Within optPBE-vdW, Au8 In1 in #139 (uniaxial strain ε = -1.5% along [110]) (remark: doubtful) is found to have a N(E) within ~0.2 eV of E_F of 0.323 states/eV per atom.
Within DFT-PBEsol, a freestanding sheet of thorium nitride iodide (ThNI) is found to have a CBM depth below vacuum of 3.3 eV.
Within DFT-PBEsol, Al7 In1 N2 P6 in #25 is found to have a ρ_calc of 2.987 g cm⁻³, an average nearest-neighbor distance ⟨d_NN⟩ of 2.169 Å, an a-axis length of 3.686 Å, a cell length b of 7.468 Å, a cell parameter along the c axis of 10.45 Å and a mean bond length between the P site and its 4 nearest neighbours of 2.360 Å.
scandium phosphide (ScP) in #187 was studied in DFT-HSE06 (remark: doubtful: it includes the strain energy of another functional's geometry), where its heat of formation equals -1.3 eV/atom. In the lab, ScP (Fm-3m) shows a formation enthalpy of -343 kJ/mol (298 K, Knudsen effusion at 1767-2209 K).